With r2SCAN meta-GGA, we obtain for Pd5Ge in Cmme a density of 11.30 g/cm³, a mean distance to the nearest neighbour of 2.683 Å, a lattice constant a of 5.619 Å, a lattice constant b of 7.367 Å, a lattice constant c of 8.583 Å and a mean distance from the Ge site to its 12 nearest neighbours of 2.751 Å.
Calculations on Ba4Cu2S5O in C2/m with GGA-PBEsol yield a density of 4.894 g/cm³, a mean distance to the nearest neighbour of 2.436 Å, a lattice constant a of 6.283 Å, a lattice constant b of 14.71 Å, a lattice constant c of 6.279 Å and a β of the conventional cell of 94.54 °.
With GGA-PBEsol, we obtain for BiMnRbCl6 in P312 a density of 3.270 g/cm³, a mean distance to the nearest neighbour of 2.617 Å, a lattice constant a of 6.809 Å, a lattice constant c of 7.109 Å and a mean distance from the Rb site to its 6 nearest neighbours of 3.282 Å.
Calculations on Co7Mn in Fm-3m (-0.5% (110) biaxial strain) with GGA-PBEsol yield a density of 9.304 g/cm³, a mean distance to the nearest neighbour of 2.446 Å, a shortest distance from Mn to its first shell of neighbours of 2.446 Å, a longest distance from Mn to its first shell of neighbours of 2.465 Å and a strain normal to the (110) plane of 0.250 %.
Calculations on Sn2TaPb3O9 in P-3m1 with r2SCAN meta-GGA yield a density of 9.471 g/cm³, a mean distance to the nearest neighbour of 2.180 Å, a lattice constant a of 5.817 Å, a lattice constant c of 7.083 Å and a mean distance from the Sn site to its 6 nearest neighbours of 2.084 Å.
Calculations on AlHfZr4N6 in C2/m with r2SCAN meta-GGA yield a density of 7.045 g/cm³, a mean distance to the nearest neighbour of 2.047 Å, a lattice constant a of 12.37 Å, a lattice constant b of 3.260 Å, a lattice constant c of 8.049 Å and a β of the conventional cell of 108.1 °.
Calculations on GaFe4V3 in Pmmm with GGA-PBEsol yield a density of 8.152 g/cm³, a mean distance to the nearest neighbour of 2.432 Å, a lattice constant a of 2.860 Å, a lattice constant b of 3.989 Å, a lattice constant c of 7.962 Å and a mean distance from the Fe site to its first shell of neighbours of 2.587 Å.
Calculations on ordered Sn0.5Si2.5N4 in I-4 with GGA-PBEsol yield a density of 4.218 g/cm³, a mean distance to the nearest neighbour of 1.757 Å, a lattice constant a of 6.608 Å, a lattice constant c of 6.693 Å and a mean distance from the Sn site to its 4 nearest neighbours of 1.981 Å.
Calculations on Mn3Co3Ni in I4mm with GGA-PBEsol (remark: not the ground state) yield a density of 9.371 g/cm³, a mean distance to the nearest neighbour of 2.379 Å, a lattice constant a of 2.414 Å, a lattice constant c of 24.35 Å and a mean distance from the Mn site to its first shell of neighbours of 2.535 Å.
With r2SCAN meta-GGA, we obtain for CrMo2W2N5 in P-6m2 (P3m1 ordering, 18% unlike pairs) a density of 11.55 g/cm³ and a mean distance to the nearest neighbour of 2.138 Å.
Calculations on Ga2Co2Sr in Fddd with r2SCAN meta-GGA yield a density of 6.305 g/cm³, a mean distance to the nearest neighbour of 2.497 Å, a lattice constant a of 5.730 Å, a lattice constant b of 10.14 Å, a lattice constant c of 12.51 Å and a mean distance from the Co site to its 4 nearest neighbours of 2.332 Å.
Calculations on Zn2Pt5Nb in I4/mmm with r2SCAN meta-GGA yield a density of 16.61 g/cm³, a mean distance to the nearest neighbour of 2.699 Å, a lattice constant a of 3.966 Å, a lattice constant c of 15.24 Å and a mean distance from the Zn site to its 12 nearest neighbours of 2.743 Å.
Calculations on pyrite-type PtBi2 in Pa-3 with r2SCAN meta-GGA yield a density of 13.10 g/cm³, a mean distance to the nearest neighbour of 2.800 Å, a lattice constant a of 6.774 Å and a mean distance from the Bi site to its 4 nearest neighbours of 2.857 Å. As measured, it has a density of 13.526 g/cm³ (pyrite, 298 K) and a = 6.702 Å (diffraction).
Calculations on NiSrBaSbO6 in F-43m (+1% (001) biaxial strain) with r2SCAN meta-GGA yield a density of 6.595 g/cm³, a mean distance to the nearest neighbour of 2.141 Å, a shortest distance from Sr to its first shell of neighbours of 2.808 Å, a longest distance from Sr to its first shell of neighbours of 2.832 Å and a strain normal to the (001) plane of -0.726 %.
With r²SCAN+rVV10, we obtain for MoNbSe4 in Cmm2 a density of 6.481 g/cm³, a mean distance to the nearest neighbour of 2.551 Å, a lattice constant a of 3.405 Å, a lattice constant b of 12.94 Å, a lattice constant c of 5.869 Å and a mean distance from the Nb site to its 6 nearest neighbours of 2.582 Å.
Calculations on Li3Au8 in C2/m with r2SCAN meta-GGA yield a density of 14.65 g/cm³, a mean distance to the nearest neighbour of 2.824 Å, a lattice constant a of 9.107 Å, a lattice constant b of 4.022 Å, a lattice constant c of 10.22 Å and a β of the conventional cell of 104.9 °.
With r2SCAN meta-GGA, we obtain for CoAlRu in Pmm2 (remark: not the ground state) a density of 8.432 g/cm³, a mean distance to the nearest neighbour of 2.490 Å, a lattice constant a of 2.827 Å, a lattice constant b of 2.831 Å, a lattice constant c of 9.202 Å and a mean distance from the Al site to its 12 nearest neighbours of 2.599 Å.
With r2SCAN meta-GGA, we obtain for InCuNi2 in Pmmn a density of 9.470 g/cm³, a mean distance to the nearest neighbour of 2.529 Å, a lattice constant a of 4.261 Å, a lattice constant b of 5.424 Å, a lattice constant c of 4.489 Å and a mean distance from the In site to its 12 nearest neighbours of 2.654 Å.
With r2SCAN meta-GGA, we obtain for ZnPb3S3Se in R3m a density of 7.329 g/cm³, a mean distance to the nearest neighbour of 2.862 Å, a lattice constant a of 4.079 Å, a lattice constant c of 40.68 Å and a mean distance from the Zn site to its 6 nearest neighbours of 2.681 Å.
Calculations on Sc4LiZnGa2 in P4/mmm with r2SCAN meta-GGA yield a density of 4.308 g/cm³, a mean distance to the nearest neighbour of 2.893 Å, a lattice constant a of 4.729 Å, a lattice constant c of 6.750 Å and a mean distance from the Li site to its 8 nearest neighbours of 2.930 Å.
Calculations on ZnCo3La4 in Pmm2 with GGA-PBEsol yield a density of 7.473 g/cm³, a mean distance to the nearest neighbour of 2.506 Å, a lattice constant a of 4.346 Å, a lattice constant b of 4.552 Å, a lattice constant c of 8.960 Å and a mean distance from the Co site to its 9 nearest neighbours of 2.910 Å.
Calculations on Mo4Se2TeS5 in Cm with r²SCAN+rVV10 yield a density of 5.591 g/cm³, a mean distance to the nearest neighbour of 2.455 Å, a lattice constant a of 11.67 Å, a lattice constant b of 6.458 Å, a lattice constant c of 8.602 Å and a β of the conventional cell of 130.5 °.
Calculations on Ni3Ag7 in C2/m with r2SCAN meta-GGA yield a density of 10.13 g/cm³, a mean distance to the nearest neighbour of 2.645 Å, a lattice constant a of 9.493 Å, a lattice constant b of 2.834 Å, a lattice constant c of 11.46 Å and a β of the conventional cell of 98.19 °.
With GGA-PBEsol, we obtain for MgGeZn4O6 in P3 a density of 5.011 g/cm³, a mean distance to the nearest neighbour of 1.973 Å, a lattice constant a of 5.670 Å, a lattice constant c of 5.409 Å and a mean distance from the Ge site to its 4 nearest neighbours of 2.054 Å.